Simulation summary

r²SCAN+rVV10 gives Cu3SiTe4 in I-42m a formation energy from the elements of -0.12 eV atom⁻¹.

r²SCAN predicts that D022 TiAl3 in I4/mmm has a formation energy from the elements of -0.43 eV atom⁻¹. Experimentally, TiAl3 (I4/mmm) has a formation enthalpy of -34 kcal/mol.

r²SCAN predicts that Ag2Ta4O11 in R-3c has a magnetic moment per atom of 0.00 μB/atom.

phonons alone in r²SCAN, at 300 K predicts that Sc6Se5 in C2/m has an electron λ_mfp (300 K, r2SCAN, any SOC correction applied) of 2.9 nm and a r2SCAN electron-phonon resistivity at room temperature, SOC-corrected where applicable of 113.30 μΩ-cm.

r²SCAN+D4 predicts that HfAg3 in P4/mmm has a bandwidth of hyperbolic dispersion of 0.00 eV, a chroma C* of 10, a L* of 87, a red–green coordinate a* of 0.00, a b* of 10 and a lowest plasma energy ħω_p over all polarisations of 5.37 eV.

HSE06 predicts that Sr3Ga3NbSi2O14 in P321 has a V/N of 13.2 Å^3/atom.

r²SCAN's bands fitted to HSE06's (with spin-orbit coupling) gives Cd3Zn2TeSe4 in Imm2 an E_g used (HSE06+SOC) of 1.21 eV.

r²SCAN with independent particles and r²SCANh's gap, at 1550 nm predicts that Mg2Sn2AsP3 in C2 (gap: own, wavelength: 1550, thickness: 500) has a sub-direct-gap refractive index n(1550 nm) of 2.89 and a birefringence at 1550 nm (if below the direct band gap) of 0.042.

r²SCAN+rVV10 gives Y2Zn2Te in P-6m2 (wavelength: 633, thickness: 10) a b* of -7, a chroma C* of 11, a solar absorptance α_s (flat surface) of 53 %, a daylight transmittance at a film thickness of 10 nm of 58 %, a bandwidth of hyperbolic dispersion of 0.00 eV and a reflectance difference between polarizations at 633 nm of 21 points.

G0W0@r²SCAN gives SrZn2Sb2 in I4/mmm a hot-electron lifetime at 2 eV (G0W0) of 17.3 fs, a mean free path for inelastic scattering of 2 eV electrons at the G0W0 level of 8.7 nm, a mean free path for inelastic scattering of 5 eV electrons at the G0W0 level of 2.1 nm, a hot-hole lifetime at 2 eV (G0W0) of 10.6 fs and an inelastic mean free path (IMFP) of 2 eV holes from G₀W₀ of 6.9 nm.

r²SCAN gives AcHg2O in P2_1/m a formation energy from the elements of -1.76 eV atom⁻¹.

r²SCAN+rVV10 gives PmSe in P63/mmc a K_0 of 80 GPa.

r²SCAN predicts that ZrSnTe in P4/nmm has a K_0 of 88 GPa.

r²SCAN+rVV10 gives the (0001) face of CaMgZnAs2 in P3m1 a surface energy per unit area of 0.78 J/m^2.

r²SCAN predicts that La3GaO in Pm-3m has a V/N of 25.1 Å^3/atom.

r²SCAN predicts that GdScO3 in P63cm has a V/N of 13.8 Å^3/atom. When GdScO3 (Pnma) is measured, the volume is 12.47 Å³/atom (diffraction).

r²SCAN predicts that AgPtPS2 in Cmc2_1 has a calculated Kane energy E_P of the lowest direct interband transition of 0.83 eV.

r²SCAN gives the (0001) face of Al2BP3O12 in P6_3/m a valence band maximum below the vacuum level of 6.69 eV.

r²SCAN predicts that Pd5ZnSe in P4/mmm has an rms Fermi velocity of 4.59 10⁵ m/s, a plasma energy along the a direction of 2.59 eV, a Drude plasma frequency for E ∥ b of 2.59 eV and a plasma frequency for light polarized along c of 3.60 eV.

r²SCAN predicts that C14 Laves phase DyMg2 in P63/mmc has a density ρ of 4.55 g/cm³, a decomposition energy ΔE_d (compound minus competing phases) of -2 meV atom⁻¹ and an electronic density of states at the Fermi level N(E_F) of 0.91 per eV per atom.

r²SCAN+rVV10 gives CdTl in P4/nmm a plasma energy along the a direction of 8.05 eV, a Drude plasma frequency for E ∥ b of 8.05 eV, a plasma frequency for light polarized along c of 6.80 eV and an ω_p (maximum over directions) of 8.05 eV.

r²SCAN gives the (210) face of Hf6Rh7Ga16 in Fm-3m a surface energy per unit area of 1.64 J/m^2.

Boltzmann equation in r²SCAN predicts that Mg4TeSe2S in P-4m2 has an off-diagonal fraction κ_OD/κ_L at room temperature (BTE, r2SCAN) of 0.66 %, a max/min LTC anisotropy at room temperature (DFT-r2SCAN + BTE) of 1.80, a minimum over directions of the lattice thermal conductivity κ_l at room temperature from r2SCAN Boltzmann transport of 6.86 W/(m·K), a ⟨Γ/ω⟩ (phonon BTE, r2SCAN, 300 K) of 0.79 % and an average lattice thermal conductivity at room temperature from the Boltzmann transport equation with r2SCAN of 10.52 W/(m·K).

r²SCAN predicts that the (111) face of LiNi2Si in Fm-3m (NM calculation) has a surface energy per unit area of 1.50 J/m^2.

r²SCAN predicts that SrPd3P2 in C2/m has a K_0 of 116 GPa.

HSE06 gives pyrite-type MgSe2 in Pa-3 a V/N of 22.5 Å^3/atom.

r²SCAN predicts that Cu2Ga2TeSe3 in C2 has a calculated electronic band gap of 0.55 eV.

r²SCAN predicts that Y4MnSe7 in Cm has a magnetic moment per atom of 0.00 μB/atom.

r²SCAN gives VSe in P6_3/mmc a density ρ of 5.86 g/cm³, a decomposition energy ΔE_d (compound minus competing phases) of -107 meV atom⁻¹ and an E_coh of 4.66 eV atom⁻¹.

r²SCAN predicts that KU2P3O14 in Pbcn has a calculated electronic band gap of 2.78 eV.

r²SCAN gives the (011) surface of Re3Os13 in Amm2 a surface energy per unit area of 3.36 J/m^2.

r²SCAN predicts that CaBeO2 in P3_121 has a density ρ of 3.21 g/cm³, a decomposition energy ΔE_d (compound minus competing phases) of 33 meV atom⁻¹ and an E_coh of 5.96 eV atom⁻¹.